Simulation summary

In the lab, ScVO4 (I41/amd) shows a volume of 11.79 Å³/atom (296 K, diffraction). PET-OMAD-S (machine-learned potential) gives scheelite-type ScVO4 (space group I41/a) an average volume per atom of 10 Å³/atom.